DFT-r2SCAN predicts that AgGeSn₂Ta₂TiZn in P4bm has a volume of 18.8 Å3/atom.
DFT-r2SCAN gives Al₅CuFe₄ in P4/m a volume of 12.6 Å3/atom.
DFT-r2SCAN predicts that Mo₂N₅Y in Pbam has a volume of 12.5 Å3/atom.
r2SCAN+U predicts that AlCu₂FeO₅ in P1 has a volume of 10.2 Å3/atom.
r2SCAN+rVV10 gives Ga₂Te₃ (gallium(III) telluride) in Cc a volume of 31.2 Å3/atom.
DFT-r2SCAN predicts that Ca₃Cu₂Ru in Cmcm has a volume of 23.8 Å3/atom.
r2SCAN+U predicts that BFeMg₂O₅ in Pbam has a volume of 9.5 Å3/atom.
r2SCAN+rVV10 gives AsC₃Sb₅ in P3̄ a volume of 22.6 Å3/atom.
DFT-HSE06 predicts that AlC₂NaO₆ in R3̄ has a volume of 9.9 Å3/atom.
DFT-r2SCAN predicts that As₂O₄V in P4₂/mbc has a volume of 14.2 Å3/atom.
DFT-r2SCAN gives Co3B2 in C2/m a volume of 8.3 Å3/atom.
DFT-r2SCAN predicts that Y5Fe4CoB5 in P4/n has a volume of 15.9 Å3/atom.
r2SCAN+rVV10 predicts that Cu₃O₃Sc in P1̄ has a volume of 12.8 Å3/atom.
DFT-r2SCAN predicts that Ta3Fe2Si in Pm has a volume of 14.5 Å3/atom.
DFT-r2SCAN gives Ag₂BGaO₄ in Pc a volume of 11.3 Å3/atom.
As measured, TaV2 (Fd-3m) has a volume of 15.29 Å³/atom (diffraction). DFT-r2SCAN gives C15 TaV2 in Fd-3m a volume of 14.9 Å3/atom.
r2SCAN+U gives CrCuF₆Sr in P2₁ a volume of 12.9 Å3/atom.
DFT-r2SCAN gives AlNa₃O₁₂Ru₂Si₂ in I4₁/acd a volume of 10.9 Å3/atom.
DFT-r2SCAN predicts that Ti2RuO in Cmcm has a volume of 12.4 Å3/atom.
r2SCAN+rVV10 predicts that P₂PtSY₂ in P3̄ has a volume of 19.9 Å3/atom.
r2SCAN+rVV10 predicts that K2PrCl5 in Pnma has a volume of 27.1 Å3/atom.
r2SCAN+U predicts that F₄ORhV in P1̄ has a volume of 12.2 Å3/atom.
DFT-HSE06 predicts that F₂₃H₆Li₆O₃V₃Zn in R3 has a volume of 25.7 Å3/atom.
r2SCAN+rVV10 predicts that Co2Zn in P-3m1 has a volume of 11.4 Å3/atom.
DFT-r2SCAN gives Al₇La₂Ni in I4₁md a volume of 20.1 Å3/atom.
r2SCAN+rVV10 gives CoIn₂Te₄ in P3m1 a volume of 31.7 Å3/atom.
Measurements on VO2 (P21/c) find a volume of 9.84 Å³/atom (diffraction). r2SCAN+U gives VO₂ (vanadium dioxide) in Pbcn a volume of 9.8 Å3/atom.
DFT-r2SCAN predicts that Co5AlSi2 in P4/mmm has a volume of 10.8 Å3/atom.
Measurements on Au2BaS2 (I41/amd) find a volume of 26.10 Å³/atom (293 K, diffraction). DFT-r2SCAN predicts that Au₂BaS₂ in I4₁/amd has a volume of 27.1 Å3/atom.
In experiments on CrS (P63/mmc), the volume is 14.81 Å³/atom (diffraction). DFT-r2SCAN predicts that CrS in F-43m has a volume of 20.9 Å3/atom.
r2SCAN+U+rVV10 gives CuF₂O₃W in P2₁/m a volume of 12.5 Å3/atom.
r2SCAN+rVV10 gives AgBi2SbO6 in R3 a volume of 14.3 Å3/atom.